Computed values

* In₃GaSe₂S₂ (P3m1, no. 156): PBE+D3(BJ) conduction-band effective mass 0.11 m₀
* SrCaCo₂O₄ (P4/mmm, no. 123), 1 + 1 superlattice: GGA-PBE V/N 12.5 Å^3/atom
* hexagonal lanthanum chloride: MACE-MPA-0 (machine-learned potential) formation energy per atom -2.57 eV/atom; vs experiment: formation enthalpy = -1071 kJ/mol (298 K, evaluated from experimental literature data)
* SnZnSe2, sheet, two layers, parallel, Se over Se: PBE+D3(BJ) (remark: doubtful) ionization potential (IP) 6.15 eV
* Cu (Fm-3m): MACE-MPA-0 (machine-learned potential) V/N 12.1 Å^3/atom; vs experiment: volume = 11.81 Å³/atom (diffraction)
* Hf2N2IBr, sheet, two layers, turned 180°, I over Hf: r2SCAN+rVV10 (remark: doubtful) conduction band minimum below the vacuum level 4.80 eV
* TiMoSiGe (P3m1, no. 156), 1 + 1 superlattice: PET-OMAD-S (machine-learned potential) V/N 15.2 Å^3/atom
* HfTiGe₂Si₂ (F222, no. 22), 1 + 1 superlattice: GGA-PBE theoretical density 7.330 g/cm3, avg. NN distance r_NN 2.649 Å, cell length a 5.043 Å, lattice parameter b 8.626 Å, cell parameter along the c axis 8.912 Å, average bond length from Ti to its 10 closest atoms 2.803 Å
* KLaHfSnO₆ (P4mm, no. 99), 1 + 1 superlattice: HSE06@PBE calculated energy band gap 4.65 eV
* BaSrTiRuO₆ (P4/mmm, no. 123), 2 + 2 superlattice: SevenNet-0 (machine-learned potential) formation energy per atom -2.47 eV/atom
* Al₃PSb₂ (Imm2, no. 44): MACE-MPA-0 (machine-learned potential) V/N 26.2 Å^3/atom
* Li₂Mg₂BiAs (P4mm, no. 99), 1 + 1 superlattice: GGA-PBE DOS within ~0.4 eV of E_F 0.168 states/eV per atom
* Bi2S3, sheet, two layers, turned 180°, S over Bi: HSE06@PBE conduction band minimum below the vacuum level 5.09 eV
* GaSe, sheet, two layers, turned 180°, Se over a hollow: r2SCAN+D3(BJ) ionization potential (IP) 5.69 eV
* Al₂Ga₂P₃N (Cm, no. 8), 2 + 2 superlattice: DFT-LDA formation energy per atom -0.51 eV/atom
* NaInI₄ (sodium tetraiodoindate) (P3m1, no. 156): HSEsol calculated energy band gap 0.00 eV